GeS, 2D slab by HSE → calculated band gap 1.8 eV
Hf3TiS8 (P2/m) by rev-vdW-DF2 → volume per atom 21 Å^3/atom
AlB2N3 (Cmc21), neutral Al vacancy, 48-atom cell, from the pure elements by GGA-PBE → E_f 5.8 eV
GeCrTe₃, neutral V_Cr in a sheet, 30-site supercell by r²SCAN (remark: doubtful) → WF 5.4 eV
B₄PN₃ (P4̄3m, no. 215) by GGA-PBEsol → B_0 290 GPa
(010)-oriented Cu₂SnS₃ surface (Cc, no. 9), 11.4 Å thick layer by LDA (remark: doubtful: it includes the strain energy of another functional's geometry) → surface formation energy 0.7 J/m2
MoCo₂B₄ (Immm, no. 71) by PET-OMat-S (machine-learned potential) → E_form -0.4 eV/atom
ordered Ta₀.₁₂₅Nb₀.₈₇₅N (Fmm2, no. 42), neutral V_Nb (site 1 of 4), 32 atoms per supercell, pure elements as reference by r²SCAN → E_f 3.9 eV
zinc-blende ZnS (F-43m) by RPBE → volume per atom 21 Å^3/atom; vs lab value: volume = 19.84 Å³/atom (diffraction)
(0001)-oriented Li₅Sn₂ surface (R3̄m, no. 166), 19.8 Å thick layer by r²SCAN (remark: doubtful: it includes the strain energy of another functional's geometry) → surface formation energy 0.8 J/m2
(101̄0)-oriented anti-NiAs-type NbN surface, 10.3 Å thick layer by LDA+SOC → density of electronic states g(E) within roughly 0.2 eV on either side of the Fermi level 0.538 states/eV per atom
AsPV₂O₈ (Amm2, no. 38) by LDA+U → magnetization M 0.3 μ_B/atom
Ba₂As₂Se₅ (P2₁, no. 4), neutral V_As (site 4 of 4), 36 atoms per supercell, pure elements as reference by SevenNet-0 (machine-learned potential) → E_f 0.8 eV
Al₂CS (R3m, no. 160) by GGA-PBEsol → a 3.403 angstrom, c 18.90 angstrom
Zn₂CdS₃ (Cmc2₁, no. 36) by rSCAN (remark: doubtful: it includes the strain energy of another functional's geometry) → E_form -0.9 eV/atom
MnAs (Pnma), (001) surface, 6.0 Å film by rev-vdW-DF2 → magnetization M 1.2 μ_B/atom
MnNiAl₂ (P4/mmm, no. 123) by GGA-PBE → E_form -0.5 eV/atom
(100)-oriented PtAl₂ surface (I4/mcm, no. 140), 9.1 Å thick layer by r²SCAN → WF 4.4 eV
BiSb3Te6, neutral Sb-on-Te antisite (site 5 of 6) in a sheet, 20-atom cell by LDA → thickness d from the bottommost to the topmost atom 7.433 angstrom, average displacement of first-nearest-neighbor atoms away from the defect site -0.101 angstrom, maximum atomic displacement in the host lattice 0.111 angstrom
ThCr2Si2-type SrCo₂P₂ by MACE-MPA-0 (machine-learned potential) → volume per atom 17 Å^3/atom; vs lab value: volume = 16.71 Å³/atom (diffraction)
InGaSSe (P6₃mc, no. 186) by MACE-MPA-0+D3(BJ) (machine-learned potential) (remark: without LO-TO splitting) → maximum zone-center phonon frequency (no LO-TO splitting) 300 cm-1
Ge3Sn (Cm) by PBEsol+SOC (remark: doubtful: it includes the strain energy of another functional's geometry) → E_form 0.1 eV/atom
SrF₂, (110) slab, thickness ≈ 8 Å, Pb substituted for the outermost Sr by r2SCAN+SOC → IP 6.5 eV
(110)-oriented Mg₂ZnPd surface (Fm3̄m, no. 225), 6.9 Å thick layer by r²SCAN (remark: doubtful: it includes the strain energy of another functional's geometry) → surface formation energy 1.0 J/m2
HfTiZr₂O₈ (P4̄2m, no. 111), neutral Hf_Zr, 24 atoms per supercell, pure elements as reference by SevenNet-0 (machine-learned potential) → E_f -0.6 eV
CdGeAs₂, (110) slab, thickness t ≈ 8 Å (ordered-cell indices), Bi substitution at the outermost As sites by HSEsol → calculated direct gap E_g,dir 1.177 eV
ordered Sn₀.₀₆₂₅Si₀.₄₃₇₅Ge₀.₅ (P1, no. 1), As_Ge (site 8 of 8), sublattice concentration 1/16 by PET-OMat-S (machine-learned potential) → substitutional energy 0.2 eV
(112̄0)-oriented Ag₂Al₅ surface (R3̄m, no. 166), 7.2 Å thick layer by r²SCAN → density of electronic states g(E) within roughly 0.2 eV on either side of the Fermi level 0.312 states/eV per atom
Ga₄Sc₂AlInO₁₂ (P1, no. 1) by HSE06+D3(BJ)-ATM (remark: doubtful: it includes the strain energy of another functional's geometry) → mixing energy relative to Ga₂ScAlO₆ and Ga₂ScInO₆ in the P1 structure -20.41 meV per atom
(110)-oriented LaBi₂ surface (Cmce, no. 64), 6.9 Å thick layer by r²SCAN (remark: doubtful) → density of electronic states g(E) within roughly 0.2 eV on either side of the Fermi level 0.381 states/eV per atom
HfRu2IrO8 (Immm), As substituting for O (next to 1 Hf and 2 Ru), 1 in 16 by GGA-PBE → density of electronic states g(E) within roughly 0.4 eV on either side of the Fermi level 0.519 states/eV per atom
(112̄0)-oriented ordered CdS₀.₆Se₀.₄ surface (R3m, no. 160), 6.3 Å thick layer by GGA-PBE (remark: doubtful: it includes the strain energy of another functional's geometry) → surface formation energy 0.3 J/m2